First-principles data

With AM05, we obtain for Hg₂InLiS₂Se₂ (C2) (1:1 superlattice) (remark: doubtful: it includes the strain energy of another functional's geometry) a formation energy of -0.60 eV per atom.

With PBEsol, we obtain for RbBaP (F-43m) (remark: doubtful) a hole mass (harmonic mean over directions) of 1.127 m_e.

Calculations on intermetallic BaLiAgGa (P2/m) (1:1 superlattice) with PBEsol yield a formation energy of -0.25 eV per atom.

Calculations on Fe₂ZnSi (iron zinc silicide) (P4/mmm) with WC yield a density of states within about 0.4 eV of the Fermi level of 0.940 states/eV per atom, a spin polarisation near the Fermi level of -50.87 % and a largest spin moment on one atom of 0.709 μB.

Calculations on ZnHfO3 (R3c) with MS-B86bl (remark: doubtful: it includes the strain energy of another functional's geometry) yield a formation energy of -2.50 eV per atom.

Calculations on wurtzite InAs (P63mc) with r2SCAN yield an elastic constant C44 of 23.20 GPa, a Poisson's ratio (Hill average) of 0.288, a Vickers hardness (empirical estimate) of 4.293 GPa, a longitudinal speed of sound in a polycrystal of 4.158 km/s, a transverse speed of sound in a polycrystal of 2.268 km/s and an elastic Debye temperature of 246.6 K. In experiments on InAs (F-43m), the Poisson's ratio is 0.282 (isotropic average of measured elastic constants), the longitudinal speed of sound is 4.28 km/s, the transverse speed of sound is 2.35 km/s and the Debye temperature is 249 K (bulk value). In experiments on InAs (sphalerite, F-43m), the microindentation hardness is 330 kgf/mm².

Calculations on BrClCrFIn (Pmmm) (3:3 superlattice) with HSE06 yield a net magnetic moment of 0.80 μB per atom.

With PBEsol, we obtain for RbGaS₂ (rubidium gallium sulfide) (Ama2) a formation energy of -1.02 eV per atom.